Computed values

formula & space group & theory & cell volume per atom [Å³ per atom] & experiment \\
\hline
Fe2VO5 & C2/c & HSE06 & 12.2 & - \\
orthorhombic CrSbSe₃ & Pnma & PBE & 24.3 & - \\
cubic Tl₂TcCl₆ & Fm3̄m & r2SCAN & 26.8 & - \\
cubic MgTe & F4̄3m & r2SCAN & 33.8 & MgTe (P63mc): volume 32.42 Å³/atom (diffraction) \\
hexagonal Ti₂Fe₄Zn & P6/mmm & r2SCAN & 13.6 & - \\
orthorhombic V₃AsN & Cmcm & r2SCAN & 12.1 & - \\
monoclinic KPd₃Br₇ & P2 & r²SCAN+rVV10 & 29.3 & - \\
orthorhombic Li₆Cd₃As₄ & Pmm2 & r2SCAN & 18.8 & - \\
Ca2Bi & P-62m & r²SCAN+rVV10 & 32.5 & Ca2Bi (I4/mmm): volume 30.71 Å³/atom (diffraction) \\
tetragonal BaCaBe₄N₄ & P4/mcc & r²SCAN+rVV10 & 12.0 & - \\
orthorhombic Co₃Pt & Pmmn & r2SCAN & 12.0 & - \\
orthorhombic SrPdTl₂ & Cmcm & PBE & 26.8 & volume 25.20 Å³/atom (273 K, diffraction) \\
SrBCBr & Cmce & r2SCAN & 18.7 & - \\
rhombohedral Cr₃MoSe₆ & R3̄ & r2SCAN & 20.6 & - \\
K2MnF6 & Fm-3m & r²SCAN+U & 14.9 & - \\
orthorhombic RbNaSnS₂ & Pnma & r²SCAN+rVV10 & 29.2 & - \\
trigonal Li₂Sn & P3̄m1 & r2SCAN & 18.8 & - \\
CsTl4Cl5 & I4/m & PBE & 36.7 & - \\
SrSnS3 & Pnma & r²SCAN+rVV10 & 22.6 & - \\
monoclinic AcSn₂Br₇ & P2₁ & r²SCAN+rVV10 & 31.7 & - \\
trigonal RbBe₂F₅ & P321 & r²SCAN0 & 14.2 & RbBe2F5 (P1): volume 14.31 Å³/atom (diffraction) \\
Y2Mn3N4 & P-1 & r2SCAN & 13.0 & - \\
monoclinic Rb₂Tl₂Al₃F₁₃ & P2/m & r²SCAN+rVV10 & 15.7 & - \\
monoclinic Li₇ZnB₃N₆ & C2 & r²SCAN+rVV10 & 9.8 & - \\